We ran r2SCAN on PtPd5 (C2/m) and found that its atomic volume is 15.0 Å^3/atom.
When a neutral vacancy on the Br sublattice in Sr2SbBr (#166) (28-atom simulation cell) is calculated with r2SCAN, the maximum atom-resolved spin moment is 0.014 μB.
We ran r²SCAN+D3(BJ) on a neutral vacancy on the Br sublattice (site 2 of 2) in PtBr2I2 (#2) (30-atom simulation cell) and found that its total spin magnetic moment of the cell is 1 μB and its maximum atom-resolved spin moment is 0.364 μB.
When a neutral vacancy on the Y sublattice (site 2 of 2) in Y3TaPt12 intermetallic (#123) (32-atom simulation cell) is calculated with r2SCAN, the average nearest-neighbor outward relaxation at the defect site is -0.083 Å and the maximum host-atom displacement is 0.182 Å.
When MoRu6 intermetallic (#12) is calculated with optB86b-vdW, the computed energy band gap is 0.00 eV.
We ran r²SCAN+D3(BJ) on the LiTiSi2O6(001) surface (#15) (thickness t = 9.9 Å) and found that its net magnetization is 0.00 Bohr magnetons per atom.
We ran HSE03 on the CsSbF4(100) surface (#5) (thickness t = 3.8 Å) and found that its IP is 7.45 eV.
We ran MS-PBEl on a (101)-oriented surface of Ti3IrRh2 intermetallic (#123) (thickness t = 8.4 Å) (remark: doubtful: it includes the strain energy of another functional's geometry) and found that its specific surface energy is 2.37 J/m2.
Measurements on undoped Ca2SnO4 (Pbam) find a band gap of 5.05 eV. We ran HSE12 on Te on the Sn site in calcium tin oxide (Ca2SnO4) (#55) (1/8 substitution) and found that its computed width of the largest electronic gap close to EF is 2.942 eV and its computed energy of the lowest unoccupied state relative to the highest occupied state is 2.942 eV.
We ran r2SCAN on Be on the Al site in NiAs-type AlAs (#194) (1/18 substitution) and found that its lattice parameter along the a axis is 3.754 Å, its cell length c is 5.861 Å, its mean distance between the dopant and its 6 nearest neighbours is 2.569 Å and its atomic volume change ΔΩ/Ω0 is -1.008 %.
We ran rMS-RPBEl on a neutral Ba vacancy in Ba2Au4In3Sb (P-4m2) (30-atom cell, from the pure elements) (remark: doubtful: it includes the strain energy of another functional's geometry) and found that its defect formation enthalpy ΔHf is 3.10 eV.
We ran r2SCAN on a (10-10)-oriented surface of YbFe2 intermetallic (#194) (thickness t = 8.6 Å) (remark: 4f moments left out) and found that its net magnetization is 1.61 Bohr magnetons per atom.
We ran PBEsol on a neutral vacancy on the Co sublattice in CoNi2AgAl4 intermetallic (#123) (32-site supercell, all Δμ = 0 relative to the elemental phases) and found that its defect formation enthalpy ΔHf is 0.67 eV.
We ran MN15 on Mg7ZnO8 (P4/mmm) and found that its computed width of the largest electronic gap close to EF is 7.088 eV and its computed energy of the lowest unoccupied state relative to the highest occupied state is 7.088 eV.
We ran PBEsol on the (110) surface of Mg4Ag5Sn (P4/mmm) (4.8 Å film) and found that its N(E) within ~0.2 eV of EF is 0.395 states/eV per atom.
When the PdSeI2(110) surface (#2) (thickness t = 10.7 Å) is calculated with HSE06, the computed energy band gap is 1.35 eV.
We ran HSE06 on post-perovskite CaSnO3 and found that its CBM effective mass is 0.34 mₑ.
We ran HSE06 on CdZnSi2P4 (#82) and found that its computed width of the largest electronic gap close to EF is 2.148 eV and its computed energy of the lowest unoccupied state relative to the highest occupied state is 2.148 eV.
We ran LDA on SrAl intermetallic (#12) and found that its N(E) within ~0.4 eV of EF is 0.731 states/eV per atom.
Experimentally, WO3 (P6/mmm) has a band gap of 2.81 eV (nanostructure, UV-vis diffuse reflectance). When Hf on the W site in hexagonal WO3 (#191) (with 11.1% hafnium) is calculated with HSE06 (remark: doubtful: the cells may be in different spin or electronic states, so their differences needn't come from the stated change), the computed width of the largest electronic gap close to EF is 1.028 eV, the total spin magnetic moment of the cell is 2 μB and the maximum atom-resolved spin moment is 0.356 μB.
When the (110) surface of W3Cr (Fm-3m) (4.4 Å film) is calculated with PBEsol, the specific surface energy is 3.33 J/m2.
We ran OFR2 on Hf2GeN (#194) (remark: doubtful: it includes the strain energy of another functional's geometry) and found that its formation energy from the elements is -1.25 eV/atom.
We ran HSE06 on the (100) surface of Cs2TcBr4I2 (I4/mmm) (7.8 Å film) and found that its E_vac − EF is 5.80 eV.
We ran LDA on Bi on the Te site (site 2 of 3) in Zn2SeTe (#8) (1/9 substitution) (remark: doubtful: it includes the strain energy of another functional's geometry) and found that its energy of substitution is 1.82 eV.
We ran MACE-MPA-0 (machine-learned potential) on V4AgGaC2 (P-6m2) (remark: without LO-TO splitting) and found that its maximum zone-center phonon frequency (no LO-TO splitting) is 525 cm-1.
We ran HISS+SOC on the Zn3SSe2(100) surface (#119) (thickness t = 7.8 Å) and found that its computed Eg^dir is 3.430 eV.
When Rb2WClI4Br (#107) is calculated with PBEsol (remark: doubtful: the cell and its end members may not have kept one structure), the mixing energy relative to Rb2WClBr5 and Rb2WClI5 in the I4mm structure is -0.940 meV per atom.
When TaCuZn2 (P4/mmm) is calculated with HSE06, the computed energy band gap is 0.00 eV.
When Cu substituting for Zn (site 4 of 4) in Mg4Zn4S5Se3 (P3m1) (1 in 12) is calculated with r2SCAN, the lattice parameter along the a axis is 3.964 Å, the cell length c is 26.12 Å, the mean distance between the dopant and its 4 nearest neighbours is 2.374 Å and the atomic volume change ΔΩ/Ω0 is -0.449 %.
We ran r2SCAN on a (010)-oriented surface of calcium zirconium nitride (CaZr5N6) (#12) (thickness t = 9.7 Å) (remark: doubtful) and found that its N(E) within ~0.2 eV of EF is 0.330 states/eV per atom.
We ran PBEsol+DMFT on delta-Ni2Al3 (#164) and found that its maximum PM-phase persistent d-shell moment is 0.037 μB, its largest instantaneous d-shell moment m_inst is 0.939 μB and its mass enhancement factor is 1.102.
When Ba4Pt4In2SnPbGe8 (I4mm) is calculated with rev-vdW-DF2 (remark: doubtful: it includes the strain energy of another functional's geometry), the mixing energy relative to Ba2Pt2InSnGe4 and Ba2Pt2InPbGe4 in the P4mm structure is 0.409 meV per atom.